{"formula": "AlGaRh2", "sg": "Fm-3m", "xc": "DFT-r2SCAN", "shear modulus [GPa]": 98, "Young's modulus [GPa]": 256}
{"formula": "OsTeSe", "sg": "P213", "xc": "DFT-HSE06", "calculated least direct gap [eV]": 0.78}
{"formula": "Pd4Sb", "sg": "I4/m", "case": "(231) surface", "xc": "DFT-r2SCAN", "work function [eV]": 4.81}
{"formula": "NbAs (niobium monoarsenide)", "sg": "P-6m2", "xc": "DFT-r2SCAN", "formation energy [eV/atom]": -0.79}
{"formula": "Mg6Cr5VO24", "sg": "P21/m", "xc": "r2SCAN+U", "remark": "the magnetic order is undecided", "largest atomic moment [μB]": 0.30, "magnetisation [T]": 0.03, "lead of parallel spins over the best other order [meV per magnetic atom]": 0.0}
{"formula": "Bi3La2Sr2", "sg": "I213", "xc": "r2SCAN+rVV10", "mean energy of a set of vacancies [eV]": 1.26}
{"formula": "AlCo4Fe3", "sg": "P4/mmm", "xc": "DFT-r2SCAN", "bulk modulus [GPa]": 203}
{"formula": "AgCr2Se4", "sg": "R-3m", "case": "(02-27) surface", "xc": "DFT-r2SCAN", "work function [eV]": 5.57}
{"formula": "GeO5S", "sg": "C2/c", "xc": "a search for surface states (r2SCAN)", "calculated part of the gap that surface states fill [eV]": 0.53, "calculated reach of filled surface states into the gap [eV]": 0.53, "calculated reach of empty surface states into the gap [eV]": 0.01}
{"formula": "WLaB4", "sg": "Cmmm", "xc": "r2SCAN+rVV10", "volume [Å³/atom]": 11.5}
{"formula": "Bi2O2Se", "sg": "I4/mmm", "xc": "DFT-r2SCAN", "formation energy [eV/atom]": -1.05, "measured": "formation enthalpy -438 kJ/mol (give or take 0.035, at 298 K, from decomposition pressures)"}
{"formula": "Al3GeP2", "sg": "I-4m2", "xc": "DFT-r2SCAN", "formation energy [eV/atom]": -0.41}